DFT results

Compound, Symmetry, System, Functional, Remark, Bulk modulus [GPa], experiment
LuHOSe, P21/m, -, DFT (PBEsol), -, 71, -
ordered Sn0.5Ge0.5O2, I-4, -, DFT (r2SCAN), -, 21, -
Mo2CrTaN4, P-3m1, -, DFT (r2SCAN), -, 360, -
Ti3Pt, Cmcm, -, DFT (r2SCAN), -, 136, -
TlNbF8, Amm2, -, SevenNet-0 (machine-learned potential), -, 32, -
GaP, Pa-3, -, PET-OMAD-S (machine-learned potential), -, 76, GaP (F-43m): bulk modulus 88.7 GPa
B6As5Sb, Pm, -, DFT (PBEsol), -, 133, -
ordered Cd0.5Hg0.5Se, P4/mmm, -, DFT-LDA, -, 82, -
LiAg2NbSe4, P-42m, -, AM05, -, 19, -
CdSnO3, R32, -, DFT (PBEsol), -, 152, CdSnO3 (phase not stated): bulk modulus 185 GPa
ordered Ti3Sc0.5In0.5N, P4/mmm, -, PET-OMAD-S (machine-learned potential), -, 145, -
Ag4Au5Cu, P2/m, -, EAM (force field), -, 142, -
PbCdSSe, P2/m, -, PET-OMAD-S (machine-learned potential), -, 61, -
GaS2, P-1, -, HSE06+D3, -, 20, -
CaAsP2, P-1, -, DFT (r2SCAN), -, 53, -
Sc2PAs, R-3m, -, MACE-MPA-0 (machine-learned potential), -, 91, -
Cd3Zn3S2Te4, Pm, -, PET-OMat-S+D3(BJ) (machine-learned potential), -, 48, -
HfCuGa2, Cmcm, -, SevenNet-0 (machine-learned potential), -, 120, -
ScYSe3, P21/m, lattice fixed to that of ScBiSe3, DFT (PBEsol), -, 30, -
CoNi2Cd, P4/mmm, -, PET-OMat-S (machine-learned potential), -, 143, -
FeCo2Si, P4/mmm, -, SevenNet-0 (machine-learned potential), doubtful: it relaxed to a cell whose proportions differ from the given one's by over 8%, 199, -
Cu2HgAl2S5, Cm, -, MACE-MPA-0 (machine-learned potential), -, 67, -
MnRu5, Amm2, -, PET-OMat-S (machine-learned potential), -, 262, -
SnZn3, Pm-3m, lattice fixed to that of SnNi3, DFT (r2SCAN), -, 294, -
V3W5, Im-3m, -, MACE-MPA-0 (machine-learned potential), -, 314, -
MgMnRu2, R-3m, -, PET-OMat-S (machine-learned potential), -, 181, -
VPtSSe3, P3m1, -, rVV10, doubtful: the cell is unstable against strain in DFT, 50, -
KScTe2, R-3m, -, AM05, -, 31, -
VMnFeGa, F-43m, -, PET-OMat-S (machine-learned potential), -, 193, -
Y2Zn2In, P4/mbm, -, DFT (r2SCAN), -, 70, -
ordered Zr0.5Ti1.5B, P-1, -, PET-OMat-S (machine-learned potential), -, 135, -
ordered InP0.875Sb0.125, P-4m2, lattice fixed to that of In8As7Sb, GFN1-xTB (tight binding), -, 49, -